Calculated properties

formula	symmetry	case	method	remark	result	experiment
ordered CdSe0.5Te0.5	R-3m	-	PBE	-	D(E) averaged from about 0.2 eV below to about 0.2 eV above E_F 0.322 states/eV per atom; average Fermi velocity 4.314 10⁵ m/s	-
NaCl-type HgTe	-	-	PBEsol+SOC	-	D(E) averaged from about 0.2 eV below to about 0.2 eV above E_F 0.545 states/eV per atom; average Fermi velocity 8.260 10⁵ m/s	-
VReS2Te2	P-6m2	ε_biax = +3% in the (0001) plane	LDA	-	D(E) averaged from about 0.2 eV below to about 0.2 eV above E_F 0.602 states/eV per atom	-
PdSi	Pnma	on the lattice of PdGe	PBEsol	-	D(E) averaged from about 0.2 eV below to about 0.2 eV above E_F 0.259 states/eV per atom	-
δ′-Ti2N	I41/amd	ε_biax = +1.5% in the (001) plane	PBEsol	-	D(E) averaged from about 0.2 eV below to about 0.2 eV above E_F 0.453 states/eV per atom; elastic strain energy 7.917 meV/atom; average of the two in-plane principal stresses (tension taken as positive) 6.678 GPa	-
TiTaAl6	C2/m	-	PBEsol	-	D(E) averaged from about 0.2 eV below to about 0.2 eV above E_F 0.311 states/eV per atom	-
Zn4P2S	P4/mmm	-	PW91	doubtful	D(E) averaged from about 0.2 eV below to about 0.2 eV above E_F 0.295 states/eV per atom	-
CoNiSn2	P4/mmm	-	LDA	-	D(E) averaged from about 0.2 eV below to about 0.2 eV above E_F 0.757 states/eV per atom; average Fermi velocity 3.575 10⁵ m/s; spin polarization around the Fermi energy -34.24 %; maximum spin magnetic moment on a single atom 0.344 Bohr magnetons	-
RuNiGe2	P21	-	PBEsol	doubtful	D(E) averaged from about 0.2 eV below to about 0.2 eV above E_F 0.194 states/eV per atom	-
Bi2TeI2	-	2D sheet	revPBE	-	D(E) averaged from about 0.2 eV below to about 0.2 eV above E_F 0.553 states/eV per atom	-
SrCo2As2	I4/mmm	-	PBE	-	D(E) averaged from about 0.2 eV below to about 0.2 eV above E_F 1.020 states/eV per atom	-
fluorite-type CrH2	-	-	LDA	not the ground state	D(E) averaged from about 0.2 eV below to about 0.2 eV above E_F 0.713 states/eV per atom; average Fermi velocity 3.092 10⁵ m/s; maximum spin magnetic moment on a single atom 0.000 Bohr magnetons; spin polarization around the Fermi energy 25.57 %	-
NiCuSe2S2	P2/m	-	r²SCAN	-	D(E) averaged from about 0.2 eV below to about 0.2 eV above E_F 0.525 states/eV per atom	-
InBSb2	R3m	-	LDA	-	D(E) averaged from about 0.2 eV below to about 0.2 eV above E_F 0.191 states/eV per atom; average Fermi velocity 4.588 10⁵ m/s; G_VRH 23.55 GPa; E_VRH 62.28 GPa; elastic stiffness constant C11 75.94 GPa; elastic stiffness constant C12 36.55 GPa	-
C2Si3	Cm	-	r²SCAN	-	D(E) averaged from about 0.2 eV below to about 0.2 eV above E_F 0.111 states/eV per atom	-
Zn6Cu2CO	P4/mmm	-	r²SCAN	-	D(E) averaged from about 0.2 eV below to about 0.2 eV above E_F 0.245 states/eV per atom	-
WC-type NbN	-	-	r²SCAN+rVV10	-	D(E) averaged from about 0.2 eV below to about 0.2 eV above E_F 0.083 states/eV per atom	-
CrNbS4	Cmmm	-	r²SCAN	-	D(E) averaged from about 0.2 eV below to about 0.2 eV above E_F 0.342 states/eV per atom; spin polarization around the Fermi energy 58.05 %; maximum spin magnetic moment on a single atom 2.655 Bohr magnetons	-
TiMoSe4	P-6m2	-1% [0001] uniaxial strain	LDA	doubtful	D(E) averaged from about 0.2 eV below to about 0.2 eV above E_F 0.238 states/eV per atom	-
HfPt3Si4	Pm	+2.4% uniaxial strain along [100]	PBE	-	D(E) averaged from about 0.2 eV below to about 0.2 eV above E_F 0.506 states/eV per atom; elastic strain energy 3.562 meV/atom; uniaxial stress σ (positive in tension) 2.930 GPa	-
fcc Fe	-	-	r²SCAN	-	D(E) averaged from about 0.2 eV below to about 0.2 eV above E_F 0.813 states/eV per atom; average Fermi velocity 4.354 10⁵ m/s; spin polarization around the Fermi energy -68.31 %; maximum spin magnetic moment on a single atom 2.864 Bohr magnetons	ordered moment 0.7 μB (γ, for Fe, neutron diffraction)
FeCoB2	Amm2	-	r²SCAN	-	D(E) averaged from about 0.2 eV below to about 0.2 eV above E_F 0.547 states/eV per atom; average Fermi velocity 2.203 10⁵ m/s; spin polarization around the Fermi energy -29.65 %; maximum spin magnetic moment on a single atom 1.521 Bohr magnetons	-
BaFe2P2I2	Immm	+1% [100] uniaxial strain	LDA	doubtful	D(E) averaged from about 0.2 eV below to about 0.2 eV above E_F 0.449 states/eV per atom; spin polarization around the Fermi energy -8.67 %	-
Sr2Co2O5	P4/mmm	spins ferromagnetic	PBEsol	-	D(E) averaged from about 0.2 eV below to about 0.2 eV above E_F 0.644 states/eV per atom; spin polarization around the Fermi energy -86.99 %; maximum spin magnetic moment on a single atom 2.297 Bohr magnetons	SrCoO2.5 (Ima2): ordered moment 3.12 μB (for Co, give or take 0.13, the larger of two, on the octahedral site, at 10 K, by neutron diffraction, on a powder)
VWSi4	C2/m	-	PBEsol	-	D(E) averaged from about 0.2 eV below to about 0.2 eV above E_F 0.326 states/eV per atom	-
TaHf3Si3Ge	Pm	on the lattice of TaTi3Si3Ge	PBEsol	-	D(E) averaged from about 0.2 eV below to about 0.2 eV above E_F 0.446 states/eV per atom	-
PbTaCSn	R3m	-	LAK	-	D(E) averaged from about 0.2 eV below to about 0.2 eV above E_F 0.515 states/eV per atom	-
VFeNiGe	F-43m	-	optB86b-vdW	-	D(E) averaged from about 0.2 eV below to about 0.2 eV above E_F 1.132 states/eV per atom; average Fermi velocity 1.783 10⁵ m/s; spin polarization around the Fermi energy -42.33 %; maximum spin magnetic moment on a single atom 1.273 Bohr magnetons	-
RuCo2Ni3Si3	Amm2	-	PBE	-	D(E) averaged from about 0.2 eV below to about 0.2 eV above E_F 0.733 states/eV per atom	-
D03 Cr3Al	-	-	WC	doubtful	D(E) averaged from about 0.2 eV below to about 0.2 eV above E_F 0.395 states/eV per atom; average Fermi velocity 2.079 10⁵ m/s; spin polarization around the Fermi energy -29.53 %; maximum spin magnetic moment on a single atom 1.971 Bohr magnetons	-
ordered SnS0.5Se1.5	P3m1	in the Mo2SSe3 lattice	PBE+D3(BJ)	-	D(E) averaged from about 0.2 eV below to about 0.2 eV above E_F 0.501 states/eV per atom	-
Mo	Im-3m	-	r²SCAN	-	D(E) averaged from about 0.2 eV below to about 0.2 eV above E_F 0.538 states/eV per atom; average Fermi velocity 8.576 10⁵ m/s	-